{"compound": "intermetallic NbRh", "space_group": "P2/m", "method": "r²SCAN", "formation energy [eV/atom]": -0.4}
{"compound": "intermetallic Ti5TaCo6", "space_group": "Cmmm", "method": "r²SCAN", "field gradient Vzz (Ta) [×10²¹ V/m²]": -1.23, "field gradient's asymmetry (Ta)": 0.50, "quadrupole coupling size (Ta) [MHz]": 94.6, "highest NQR line (Ta) [MHz]": 19.8}
{"compound": "Ag5 Si2 Te7", "space_group": "C2", "method": "r²SCAN+rVV10", "plasma frequency [eV]": 1.45, "rms Fermi velocity [×10⁵ m/s]": 2.31, "resistivity times mean free path [×10⁻¹⁶ Ω m²]": 59.5, "lowest plasma frequency [eV]": 1.07, "highest plasma frequency [eV]": 1.64, "resistivity times mean free path along best axis [×10⁻¹⁶ Ω m²]": 43.5}
{"compound": "PbUO2(SeO3)2", "space_group": "Pmc21", "method": "r²SCAN", "hole mass (along a) [m_e]": 3.2, "hole mass (along c) [m_e]": 3.4, "hole mass (along b) [m_e]": 31}
{"compound": "C14 Laves phase TiFe2", "space_group": "P63/mmc", "method": "r²SCAN", "shear modulus [GPa]": 86.8, "Young's modulus [GPa]": 217, "Poisson ratio": 0.25, "density [g/cm³]": 6.64, "hydrostatic bulk modulus [GPa]": 146, "universal anisotropy index": 0.14, "measured": "bulk modulus 193 GPa (powder, energy-dispersive XRD in diamond anvil cell)"}
{"compound": "intermetallic MgZr5Ru4", "space_group": "P4/mmm", "method": "r²SCAN", "mean Bader basin volume (Mg) [Å³]": 7.3, "mean Bader basin volume (Zr) [Å³]": 15.6, "mean Bader basin volume (Ru) [Å³]": 22.6}
{"compound": "CoRhF6 (cobalt rhodium fluoride)", "space_group": "C2", "method": "r²SCAN+U", "mean Bader basin volume (Co) [Å³]": 8.8, "mean Bader basin volume (Rh) [Å³]": 10.5, "mean Bader basin volume (F) [Å³]": 12.5}
{"compound": "C13H7ClN2O2", "space_group": "P-1", "method": "r²SCAN + spin-orbit coupling", "valence spin splitting [meV]": 0.00, "valence spin splitting coefficient α [eV Å]": 0.00, "conduction spin splitting [meV]": 0.00, "conduction spin splitting coefficient α [eV Å]": 0.00}
{"compound": "marcasite-type ruthenium diantimonide", "method": "r²SCAN", "formation energy [eV/atom]": -0.3, "measured": "formation enthalpy -50.39 kJ/mol (powder, high-temperature direct synthesis calorimetry)"}
{"compound": "O11 Pb2 Se2 V2", "space_group": "P-1", "method": "r²SCAN shifted to the HSE06 gap", "refractive index at 589 nm (at 27° from a)": 2.18, "refractive index at 589 nm (at 22° from c)": 2.30, "refractive index at 589 nm (at 36° from b)": 2.37}
{"compound": "AlCrTaO6 (aluminum chromium tantalum oxide)", "space_group": "P42nm", "method": "r²SCAN+U", "net magnetic moment [μB/atom]": 0.2}
{"compound": "La6MnSb2", "space_group": "P-62m", "method": "r²SCAN+rVV10", "plasma frequency [eV]": 1.69, "rms Fermi velocity [×10⁵ m/s]": 2.50, "resistivity times mean free path [×10⁻¹⁶ Ω m²]": 48.1, "lowest plasma frequency [eV]": 1.45, "highest plasma frequency [eV]": 2.09, "resistivity times mean free path along best axis [×10⁻¹⁶ Ω m²]": 30.5}
{"compound": "GaVF6", "space_group": "R-3", "method": "r²SCAN+U", "mean Bader charge (Ga) [e]": 2.24, "mean Bader charge (V) [e]": 2.17, "mean Bader charge (F) [e]": -0.74}
{"compound": "Gd3RhAl3Ge2", "space_group": "P-62m", "method": "r²SCAN", "wavelength (dip in reflectance) [nm]": 480, "reflectance (dip in reflectance) [%]": 47}
{"compound": "ZrZnGa", "space_group": "P63/mmc", "method": "r²SCAN", "interband ε2 (3 eV)": 15, "interband ε2 (5 eV)": 13}
{"compound": "intermetallic BaZnIn3", "space_group": "I4mm", "method": "r²SCAN", "plasma frequency [eV]": 4.94, "rms Fermi velocity [×10⁵ m/s]": 8.50, "resistivity times mean free path [×10⁻¹⁶ Ω m²]": 17.9, "lowest plasma frequency [eV]": 3.97, "highest plasma frequency [eV]": 5.35, "resistivity times mean free path along best axis [×10⁻¹⁶ Ω m²]": 15.7}